According to r2SCAN meta-GGA, neutral antisite Al on the Ca sublattice (Al$_\text{Ca}$) in tetragonal Ca$_2$MgGa$_3$Al$_4$ (space group P$\bar{4}$m2) (periodic cell with 30 atoms) has a mean outward shift of the defect site's first shell of neighbours of -0.011 Å and a largest shift of a host atom of 0.140 Å. According to r2SCAN meta-GGA, tetragonal Fe$_8$Al$_5$ZnGe$_2$ (space group I4mm) (pair in the middle configuration) has a lattice constant a of 5.698 Å, a lattice constant c of 23.27 Å and a shortest distance between the two Zn atoms of 4.029 Å. At the HSE06 hybrid DFT level, a neutral missing Zn atom (V$_\text{Zn}$) in monoclinic Ba$_3$Zn$_2$Sn$_2$ (space group C2/m) (periodic cell with 28 atoms) shows a density of states within about 0.4 eV of the Fermi level of 0.448 states/eV per atom. According to r2SCAN meta-GGA, tetragonal FeRh$_4$CuGa$_2$ (space group P4/mmm) has a lattice constant a of 4.211 Å and a lattice constant c of 5.964 Å. At the DFT (PBEsol) level, a neutral missing Mn atom (V$_\text{Mn}$) in cubic MnCo$_4$In (space group F$\bar{4}$3m) (periodic cell with 24 atoms) shows a density of states within about 0.4 eV of the Fermi level of 1.228 states/eV per atom, a spin polarisation near the Fermi level of -50.94 %, a net spin moment of the cell of 32.59 μB and a largest spin moment on one atom of 3.346 μB. According to HSE06 hybrid DFT, tetragonal AlGe$_2$Sb (space group I$\bar{4}$2d) has a hole mass (harmonic mean over directions) of 0.104 m_e. At the DFT-LDA level, rhombohedral barium stannate (BaSnO$_3$) (space group R$\bar{3}$c) shows a volume of 14 Å³ per atom. In the lab, BaSnO3 (Pm-3m) shows a volume of 13.87 Å³/atom (diffraction). At the HSE06 hybrid DFT level, YCuTe2 (space group P2/m) shows a calculated widest gap near the Fermi level of 0.874 eV and a calculated gap between filled and empty levels of 0.874 eV. Experiment gives YCuTe2 (low-temperature trigonal, P-3m1) a band gap of 0.6 eV (ceramic).